HfScZr2 (space group P4/mmm) by PBEsol+SOC => density of electronic states g(E) within roughly 0.2 eV on either side of the Fermi level 1.405 states/eV per atom, avg. Fermi velocity vF 3.405 10⁵ m/s
InO6Sc3 (space group P-3m1) by GGA-PBEsol => lowest ω_opt(Γ) (< 0 if imaginary) 80.08 1/cm, ε∞ (isotropic average) 4.679, orientation-averaged phonon thermal conductivity at room temperature 4.843 W m⁻¹ K⁻¹, 300 K lattice thermal conductivity (LTC) transverse to the c axis 5.012 W m⁻¹ K⁻¹, lattice thermal conductivity in the c direction at room temperature 4.504 W m⁻¹ K⁻¹, average lattice thermal conductivity of the isotopically pure crystal at room temperature 4.845 W m⁻¹ K⁻¹
C2GePTi4 (space group P-6m2), constrained to the Hf4GeC2P lattice by r²SCAN => average nearest-neighbor distance 2.388 Å, mean bond length between the Ti site and its 3 nearest neighbours 2.261 Å
Mg4SSeTe2 (space group R3m) by r²SCAN => V/N 28.9 Å3/atom
NbRhNi (space group P63/mmc) by GGA-PBEsol => stiffness matrix element C33 473.8 GPa, stiffness matrix element C44 61.17 GPa, Poisson's ratio (Voigt–Reuss–Hill average) 0.353, polycrystalline longitudinal sound velocity 5.898 km s⁻¹, polycrystalline transverse sound velocity 2.813 km s⁻¹, Debye temperature derived from elastic moduli 394.0 K
NbRhSi (space group F-43m) by RPA@r²SCAN => heat of formation -0.63 eV per atom
BIn3N2P2 (space group P-4m2) by PET-OMAD-S (machine-learned potential) => lowest ω_opt(Γ) (< 0 if imaginary) 74.41 1/cm
La4O4Pb3Sn (space group I4mm) by rev-vdW-DF2 (remark: doubtful: it includes the strain energy of another functional's geometry) => heat of formation -2.28 eV per atom
SnO2 (space group Pbca) by GGA-PBEsol (remark: without LO-TO splitting) => maximum zone-center phonon frequency (no LO-TO splitting) 708 1/cm; vs experimental value: SnO2 (P42/mnm): highest zone-centre phonon 781 cm⁻¹ (Raman)
Ge4MoNb (space group C2/m) by HSE => heat of formation -0.25 eV per atom
Sr4Ti3O10 (space group I4/mmm), +1.6% biaxial strain in the (110) plane, other dimensions held by r²SCAN => lowest ω_opt(Γ) (< 0 if imaginary) -116.0 1/cm, ε∞ (isotropic average) 5.101, zero-frequency electronic refractive index (directional average) 2.259; vs experimental value: unstrained Sr4Ti3O10 (I4/mmm): electronic permittivity 4.7 (powder, infrared reflectivity fit)
zinc-blende CdTe (space group F-43m) by r²SCAN => V/N 35.2 Å3/atom; vs experimental value: volume 34.01 Å³/atom (diffraction)
Ge4HfLu (space group Pm) by GGA-PBEsol (remark: doubtful: it relaxed to a cell whose proportions differ from the given one's by over 8%) => compression modulus 101 GPa
Ca3Ga2Mg6Sr (space group R3m) by PET-OMat-S (machine-learned potential) => V/N 26.8 Å3/atom
CsCu3S2 (space group P-3m1) by PET-MAD-S 1.6+D3(BJ) (machine-learned potential) => V/N 25.9 Å3/atom
NiZrF6 (space group R-3m), on the lattice of PdZrF6 by GGA-PBEsol => magnetic moment 0.25 μ_B/atom
La3YSc4Sb4 (space group I4mm), +3.6% shear strain between [001] and [100] by r²SCAN => lowest ω_opt(Γ) (< 0 if imaginary) 75.17 1/cm
As4CdHgSr4 (space group Cm) by PET-MAD-S 1.6 (machine-learned potential) => compression modulus 40 GPa
sodium bismuth double tungstate (space group I-4) by r²SCAN0 => calculated bandgap energy 5.35 eV; vs experimental value: NaBiW2O8 (alloy, I41/a): band gap 3.47 eV (optical absorption)
Ba2O18PbV6 (space group C222) by HISS (remark: doubtful: the cell and its end members may not have kept one structure) => alloy formation enthalpy from the C222 parent compounds BaV2O6 and PbV2O6 5.289 meV/atom
Au2Na2O4PbSn (space group C2) by GGA-PBEsol => heat of formation -0.93 eV per atom
CGe5Sn2 (space group Cmm2), +0.8% equibiaxial strain in (100) by GGA-PBEsol => lowest ω_opt(Γ) (< 0 if imaginary) 56.99 1/cm
Ba5S2Se4Sr (space group C2/m) by r²SCAN (remark: without LO-TO splitting) => maximum zone-center phonon frequency (no LO-TO splitting) 213 1/cm
CdHgMn2S3Se (space group Pm), constrained to the Zn2CdHgS3Se lattice by EV93 => maximum local spin moment 4.325 Bohr magnetons
CaCuGaLa (space group F-43m) by HSE (remark: without LO-TO splitting) => maximum zone-center phonon frequency (no LO-TO splitting) 177 1/cm
La2P2PdPt (space group P-6m2), +1% equibiaxial strain in (0001) by HSE => density of electronic states g(E) within roughly 0.2 eV on either side of the Fermi level 0.162 states/eV per atom, energy relative to the unstrained structure 2.282 meV/atom, half-trace of the in-plane stress tensor (compression negative) 2.124 GPa
Al2Mg6N (space group Fm-3m) by GGA-PBEsol => density of electronic states g(E) within roughly 0.2 eV on either side of the Fermi level 0.443 states/eV per atom
NNbTi (space group P31m) by HSE => density of electronic states g(E) within roughly 0.2 eV on either side of the Fermi level 0.251 states/eV per atom
As4Ga4InP (space group R3m), -0.75% equibiaxial strain in (0001) by PBEsol+D3 => calculated Eg^dir 0.146 eV
Hf2SSeSn2 (space group P4mm) by GGA-PBEsol => V/N 20.4 Å3/atom
ditin trioxide (space group P2_1/c), -2.25% equibiaxial strain in (001) by r²SCAN => lowest ω_opt(Γ) (< 0 if imaginary) 68.05 1/cm, ε∞ (isotropic average) 5.805, zero-frequency electronic refractive index (directional average) 2.409
CaAuB (space group P-6m2) by GGA-PBEsol (remark: without LO-TO splitting) => maximum zone-center phonon frequency (no LO-TO splitting) 406 1/cm